optB88-vdW gives a neutral B vacancy (site 3 of 7) in monoclinic AlB7N8 (space group Cm) (48-atom cell) (remark: doubtful: the moment doesn't fit the electron count, so bands are partly filled on this k-mesh) a theoretical maximum gap around the Fermi energy of 3.198 eV and a theoretical highest occupied to lowest unoccupied eigenvalue gap of 0.000 eV. hybrid DFT (HSE06) gives rhombohedral PtTiGe (space group R3m) (under -0.5% of biaxial strain in the (111) plane) a theoretical maximum gap around the Fermi energy of 1.652 eV and a theoretical highest occupied to lowest unoccupied eigenvalue gap of 1.652 eV. HSE06@PBE gives a neutral O vacancy (site 4 of 4) in monoclinic Ta2Zn3O8 (space group C2/c) (26-atom cell) a theoretical maximum gap around the Fermi energy of 3.024 eV and a theoretical highest occupied to lowest unoccupied eigenvalue gap of 3.024 eV. In the lab, undoped Ta2Zn3O8 (C2/c) shows a band gap of 4.5 eV (powder, UV-Vis diffuse reflectance). DFT-LDA gives a neutral Ga-on-Al antisite defect in tetragonal GaAlCu2Se4 (space group I-4) (40-atom cell) a theoretical maximum gap around the Fermi energy of 0.209 eV and a theoretical highest occupied to lowest unoccupied eigenvalue gap of 0.209 eV. In the lab, undoped CuAl0.5Ga0.5Se2 (alloy) shows a band gap of 2.21 eV (single crystal, 10 K, from A exciton series, wavelength-modulated reflectivity).